DFT results

Formula; Space group; Case; expt.; Functional; Remark; Result
PbS; -; slab cut parallel to the (001) plane, roughly 15 angstroms thick; -; HSE06; -; valence band maximum below the vacuum level 4.39 eV
MgLiN; #44; neutral Fᵢ, -2.4% biaxial (110) strain, 24-atom supercell, elemental reference states; -; SevenNet-l3i5 (machine-learned potential); -; energy of formation -1.87 eV
Rb₂Cs₂Se₃S₃ (010); #8; 8.0 Å slab; -; PBE; -; electron affinity 3.08 eV
layered LiCoO₂ (112̄0); -; 8.4 Å slab; -; PBE; -; theoretical band gap 0.00 eV
TiO₂ (101̄1); #180; 7.8 Å slab; TiO2 (rutile, P42/mnm): mean surface energy 2.2 J/m² (anhydrous surface); Buckingham (force field); -; surface energy per unit area 0.36 J m⁻²
YSc2N3; P2/m; O substituting for N (site 4 of 4), 1 in 12; -; rev-vdW-DF2; -; theoretical HOMO-LUMO gap 0.000 eV
As₂S₃; #2; -; -; PBE+D3(BJ); -; orientationally averaged effective hole mass (harmonic average) 1.201 m₀
PbSn₂O₃; #59; -; -; rev-vdW-DF2; -; "a 3.948 Å; length of lattice vector b 11.53 Å; lattice parameter c 4.948 Å; crystal density 7.264 g/cm^3; average nearest-neighbor distance ⟨dNN⟩ 2.224 Å; avg. interlayer spacing 4.948 Å"
6H-ZnS (101̄0); -; 10.8 Å slab; ZnS (cubic, F-43m): electron affinity 3.9 eV (298 K); LDA; -; electron affinity 4.32 eV
Mg₂Sn (101̄0); #189; 4.9 Å slab; -; LDA; -; surface energy per unit area 0.56 J m⁻²
Y₄Ti₃SnO₁₄; #166; -; -; r²SCAN; doubtful; orientationally averaged effective hole mass (harmonic average) 1.142 m₀
WCu; #123; neutral V_Cu, supercell of 32 atoms, under copper-rich conditions; -; PBE; -; energy of formation 1.97 eV
Y₂Sc₃InN₆; #8; -; -; PBE; -; "crystal density 5.490 g/cm^3; average nearest-neighbor distance ⟨dNN⟩ 2.288 Å; a 17.20 Å; length of lattice vector b 3.319 Å; lattice parameter c 5.740 Å; angle between the a and c axes of the conventional cell 109.2 °"
C49 HfSi₂; #63; -; volume 16.23 Å³/atom (diffraction); PBE; -; volume per atom 16.4 Å^3/atom
ordered AlSe₀.₅S₀.₅; -; neutral V_Al (next to 1 Al and 3 Se) in a sheet, calculated in a cell of 36 atoms; -; PBE+D3; doubtful; work function 5.48 eV
InGa3Te2Se2; P3m1; Pb substituting for Ga (site 2 of 3), 1 in 12; -; LDA; doubtful: the moment doesn't fit the electron count, so bands are partly filled on this k-mesh; "net magnetic moment of the simulation cell (spin only) 0.556 μB; largest single-site spin moment (m_max) 0.109 μB"